orthorhombic Fe4O5 (Cmcm, orthorhombic) by r2SCAN => cell volume per atom 9.8 Å3/atom; vs measured: volume 9.94 Å³/atom (diffraction)